Sr5AgIn4 intermetallic in P4/mmm, no. 123 | r2SCAN meta-GGA | rigidity modulus 18.3 GPa | modulus of elasticity 45.7 GPa | Poisson's ratio σ 0.25 | volumetric mass density 5.10 g/cm3 | K 30.8 GPa | elastic anisotropy index Aᵁ 1.0
La2Fe3Co intermetallic in R-3m, no. 166 | r2SCAN meta-GGA | rigidity modulus 28.0 GPa | modulus of elasticity 75.5 GPa | Poisson's ratio σ 0.35 | volumetric mass density 7.87 g/cm3 | K 81.5 GPa | elastic anisotropy index Aᵁ 0.05
titanium nickel germanide (TiNi5Ge) in P4/mmm, no. 123 | r2SCAN meta-GGA | rigidity modulus 80.1 GPa | modulus of elasticity 210 GPa | Poisson's ratio σ 0.31 | volumetric mass density 8.09 g/cm3 | K 189 GPa | elastic anisotropy index Aᵁ 0.47
C4H5O3F3 in P-1, no. 2 | r²SCAN+rVV10 | rigidity modulus 7.7 GPa | modulus of elasticity 19.6 GPa | Poisson's ratio σ 0.27 | volumetric mass density 1.87 g/cm3 | K 13.1 GPa | elastic anisotropy index Aᵁ 3.2
Ca3Rh8In intermetallic in R3m, no. 160 | r2SCAN meta-GGA | rigidity modulus 52.2 GPa | modulus of elasticity 140 GPa | Poisson's ratio σ 0.34 | volumetric mass density 8.50 g/cm3 | K 148 GPa | elastic anisotropy index Aᵁ 0.32
Ti5Mn4Fe intermetallic in P4/mmm, no. 123 | r2SCAN meta-GGA | rigidity modulus 62.7 GPa | modulus of elasticity 144 GPa | Poisson's ratio σ 0.15 | volumetric mass density 6.24 g/cm3 | K 67.2 GPa | elastic anisotropy index Aᵁ 0.08
Ca2Pt2InGa3 intermetallic in Cm, no. 8 | r2SCAN meta-GGA | rigidity modulus 34.5 GPa | modulus of elasticity 89.2 GPa | Poisson's ratio σ 0.29 | volumetric mass density 8.26 g/cm3 | K 66.6 GPa | elastic anisotropy index Aᵁ 1.1
Sc3Al intermetallic in Pm-3m, no. 221 | r2SCAN meta-GGA | rigidity modulus 45.3 GPa | modulus of elasticity 110 GPa | Poisson's ratio σ 0.22 | volumetric mass density 3.07 g/cm3 | K 65.1 GPa | elastic anisotropy index Aᵁ 0.23
BaIr2Sn2 intermetallic in I4/mmm, no. 139 | r2SCAN meta-GGA | rigidity modulus 31.0 GPa | modulus of elasticity 85.0 GPa | Poisson's ratio σ 0.37 | volumetric mass density 10.8 g/cm3 | K 110 GPa | elastic anisotropy index Aᵁ 0.14
Bi2CuO6Sb in P21/c, no. 14 | r2SCAN meta-GGA | rigidity modulus 37.9 GPa | modulus of elasticity 97.5 GPa | Poisson's ratio σ 0.28 | volumetric mass density 8.50 g/cm3 | K 58.7 GPa | elastic anisotropy index Aᵁ 2.3
Ni2TiSn in Fm-3m | r2SCAN meta-GGA | rigidity modulus 46.2 GPa | modulus of elasticity 127 GPa | Poisson's ratio σ 0.38 | volumetric mass density 8.45 g/cm3 | K 173 GPa | elastic anisotropy index Aᵁ 2.8; vs experiment: density 8.35 g/cm³ (AlCu2Mn type, powder, X-ray density)
thallous molybdate in C2, no. 5 | r2SCAN meta-GGA | rigidity modulus 10.4 GPa | modulus of elasticity 27.1 GPa | Poisson's ratio σ 0.30 | volumetric mass density 6.91 g/cm3 | K 22.4 GPa | elastic anisotropy index Aᵁ 0.27
zirconium tungstate in Pmn21, no. 31 | r2SCAN meta-GGA | rigidity modulus 27.2 GPa | modulus of elasticity 72.9 GPa | Poisson's ratio σ 0.34 | volumetric mass density 4.89 g/cm3 | K 74.8 GPa | elastic anisotropy index Aᵁ 1.2; vs experiment: ZrW2O8 (P213): density 5.08 g/cm³; ZrW2O8 (alpha, cubic, P213): bulk modulus 75.5 GPa (single crystal, 300 K, pulse-echo ultrasound)
Ba4SSe3 in R-3m, no. 166 | r²SCAN+rVV10 | rigidity modulus 24.2 GPa | modulus of elasticity 61.0 GPa | Poisson's ratio σ 0.26 | volumetric mass density 4.83 g/cm3 | K 42.1 GPa | elastic anisotropy index Aᵁ 1.1
copper silver sulfide in Cmcm, no. 63 | r2SCAN meta-GGA | rigidity modulus 16.5 GPa | modulus of elasticity 44.7 GPa | Poisson's ratio σ 0.35 | volumetric mass density 6.14 g/cm3 | K 44.7 GPa | elastic anisotropy index Aᵁ 2.1; vs experiment: density 6.26 g/cm³ (stromeyerite, calculated from X-ray cell)
hafnium nickel silicide (HfNiSi) in F-43m, no. 216 | r2SCAN meta-GGA | rigidity modulus 97.4 GPa | modulus of elasticity 244 GPa | Poisson's ratio σ 0.25 | volumetric mass density 9.26 g/cm3 | K 166 GPa | elastic anisotropy index Aᵁ 0.00
LaIn intermetallic in P4/mmm, no. 123 | r2SCAN meta-GGA | rigidity modulus 20.3 GPa | modulus of elasticity 53.2 GPa | Poisson's ratio σ 0.31 | volumetric mass density 6.87 g/cm3 | K 43.7 GPa | elastic anisotropy index Aᵁ 6.0
MnPd12Cu3 intermetallic in P4/mmm, no. 123 | r2SCAN meta-GGA | rigidity modulus 52.8 GPa | modulus of elasticity 144 GPa | Poisson's ratio σ 0.36 | volumetric mass density 11 g/cm3 | K 175 GPa | elastic anisotropy index Aᵁ 1.2
B2 ReTi | r2SCAN meta-GGA | rigidity modulus 79.2 GPa | modulus of elasticity 214 GPa | Poisson's ratio σ 0.35 | volumetric mass density 13 g/cm3 | K 241 GPa | elastic anisotropy index Aᵁ 0.20
calcium zinc germanide (CaZnGe) in P-6m2, no. 187 | r2SCAN meta-GGA | rigidity modulus 41.2 GPa | modulus of elasticity 99.3 GPa | Poisson's ratio σ 0.21 | volumetric mass density 4.52 g/cm3 | K 52.7 GPa | elastic anisotropy index Aᵁ 0.79
CuAlW2O8 in P2/c | r2SCAN meta-GGA | rigidity modulus 79.6 GPa | modulus of elasticity 209 GPa | Poisson's ratio σ 0.32 | volumetric mass density 7.82 g/cm3 | K 188 GPa | elastic anisotropy index Aᵁ 0.12
strontium copper oxide (Sr5Cu2O8) in I4/mmm, no. 139 | r2SCAN meta-GGA | rigidity modulus 47.9 GPa | modulus of elasticity 125 GPa | Poisson's ratio σ 0.30 | volumetric mass density 5.43 g/cm3 | K 106 GPa | elastic anisotropy index Aᵁ 2.1
Pt6AuZn intermetallic in P4/mmm, no. 123 | r2SCAN meta-GGA | rigidity modulus 56.3 GPa | modulus of elasticity 156 GPa | Poisson's ratio σ 0.39 | volumetric mass density 19.5 g/cm3 | K 237 GPa | elastic anisotropy index Aᵁ 0.54
Ba8SrIn4N in I4/m | r2SCAN meta-GGA | rigidity modulus 10.2 GPa | modulus of elasticity 25.9 GPa | Poisson's ratio σ 0.27 | volumetric mass density 4.76 g/cm3 | K 18.7 GPa | elastic anisotropy index Aᵁ 0.46